r2SCAN run on paraelectric lithium metaniobate finished: average volume per atom = 10.6 A^3/atom; vs measured: volume = 10.29 Å³/atom (diffraction)
r2SCAN run on Co3ZnSn2 [P6/mmm] finished: enthalpy of formation = 0.09 eV/atom